First-principles data

Formula  Symmetry  Case  Functional  Remark  Result  observed
BiSbI6  #149  2D sheet, thickness 1 layer  r2SCAN+D3(BJ)  -  cleavage energy 0.17 J/m2  -
ordered PtTe0.5Se1.5  #10  -  PBE+D3(BJ)  -  volume 20.9 Å³/atom  -
SnGeSb2Te5  Cm  -  DFT (LDA)  -  calculated gap between filled and empty levels 0.000 eV  -
Ge3C(11-20) surface  #160  3.6 Å thin film  DFT-PBE  -  ionization energy 4.50 eV  -
A15 Ta3Au  -  -  SevenNet-0 (machine-learned potential)  -  longitudinal speed of sound in a polycrystal 3.884 km/s; transverse speed of sound in a polycrystal 1.549 km/s; elastic Debye temperature 199.0 K  -
Mg2SnS3(010) surface  #71  13.7 Å thin film  DFT-PBEsol  -  mean distance to the nearest neighbour 2.617 Å; distance between the film's outermost nuclei 11.16 Å; shortest distance between two atoms 2.550 Å  -
PdNiGeSi(010) surface  #26  5.9 Å thin film  MACE-MPA-0 (machine-learned potential)  -  surface energy 1.44 J/m2  -
TiNbAlC  P-3m1  -  DFT-PBEsol  -  density of states within about 0.4 eV of the Fermi level 0.348 states/eV per atom  -
NaLi3PbO4  #2  -  DFT-PBEsol  -  mean electron mass 0.36 m_e  -
monoclinic ZrO2  P21/c  -  DFT-PBE  -  calculated widest gap near the Fermi level 3.635 eV; calculated gap between filled and empty levels 3.635 eV  band gap 5.5 eV
MgZnO2  P4/mmm  Cu substituting for Zn, under -1.5% of biaxial strain in the (001) plane, 1 in 8  r2SCAN0  -  calculated gap between filled and empty levels 4.421 eV; net spin moment of the cell 1 μB; largest spin moment on one atom 0.763 μB  -
AuIn2  -  thin (111)-oriented layer, roughly 11 Å in thickness, outermost In sites occupied by Sn  DFT (LDA)  -  work function 4.46 eV  -
fcc magnesium  -  Cu on a lattice site (CuMg), 1-in-27 replacement  DFT-PBE  doubtful: the k-mesh, or the interpolation on it, may be too coarse  density of states within about 0.4 eV of the Fermi level 0.452 states/eV per atom  -
NaTl-type LiCd  Fd-3m  (111) surface, 7.6 Å film  DFT-PBEsol  -  density of states within about 0.2 eV of the Fermi level 0.408 states/eV per atom  -
silver fluorosulfate  #12  2D sheet, layer count 2  PBE+D3(BJ)  -  electron affinity 4.59 eV  -
BaCa  Pm-3m  -  PBEsol+D3(BJ)  doubtful: it includes the strain energy of another functional's geometry  energy of formation 0.04 eV/atom  -
SiO2  P-1  neutral O vacancy (site 2 of 3), 36-atom cell, O-rich  AM05  doubtful: it includes the strain energy of another functional's geometry  defect formation energy 4.98 eV  -
ordered Ge1.5Si1.5N4  #146  neutral Ge monovacancy (VGe), 28-atom supercell  HSEsol  -  calculated widest gap near the Fermi level 2.213 eV; calculated gap between filled and empty levels 1.259 eV; net spin moment of the cell 4 μB; largest spin moment on one atom 0.577 μB  -
Na2CdSnS4(001) surface  #121  16.4 Å thin film  PBE+D3(BJ)  -  ionization energy 6.20 eV  -
SbGaSe2S  -  2D sheet  PBE+D3(BJ)  doubtful  ionization energy 5.46 eV  -
hcp lead  #194  -  DFT-PBE  -  volume 31.9 Å³/atom  volume 29.31 Å³/atom (diffraction)
HfZrTiGeO8  #16  -  DFT-PBEsol  -  energy of formation -2.98 eV/atom  -
clinocervantite (antimony tetroxide)  -  (100) facet, 8.7 Å thin film  DFT-PBEsol  -  surface energy 1.19 J/m2  -
LiRhO2  #141  substitutional Zn impurity at the Li site (ZnLi), 1-in-8 replacement  DFT-PBE  -  calculated widest gap near the Fermi level 0.252 eV; calculated gap between filled and empty levels 0.000 eV  -
PdZnAl4  #97  substitutional Sn impurity at the Zn site (SnZn), 1-in-4 replacement  DFT (LDA)  doubtful: it includes the strain energy of another functional's geometry  substitution energy 1.27 eV  -
PbCdI4  #156  neutral antisite Cd on the Pb sublattice (CdPb), 24-atom supercell, referenced to the pure elements  DFT (LDA)  -  defect formation energy 0.20 eV  -
ordered GeS0.5Te0.5(010) surface  #8  4.0 Å thin film  HSE06@PBE  -  electron affinity 3.71 eV  -
ordered Ga0.8Al0.2P0.2As0.8(100) surface  #119  6.0 Å thin film  MACE-MPA-0 (machine-learned potential)  -  surface energy 0.61 J/m2  -
CuPt-ordered GaP0.5As0.5(11-20) surface  #160  3.9 Å thin film  PBE0@PBE  -  calculated band gap 3.03 eV  bulk GaP0.5As0.5 (alloy, F-43m): band gap 2.05 eV
CaMg2I6  -  neutral Mg monovacancy (VMg) in a sheet, 27-atom supercell  DFT-PBE  doubtful  electron affinity 4.50 eV  -
Ta4W2CN5  #6  substitutional S impurity at the N site (SN) (site 5 of 5), 1-in-10 replacement  revTPSS  -  density of states within about 0.4 eV of the Fermi level 0.327 states/eV per atom  -
PbCdSTe  Cm  -  DFT-PBE  -  lattice constant a 7.404 Å; lattice constant b 4.272 Å; lattice constant c 7.424 Å; density 7.189 g/cm³; mean distance to the nearest neighbour 2.932 Å; mean distance from S to its 6 nearest neighbours 2.929 Å  -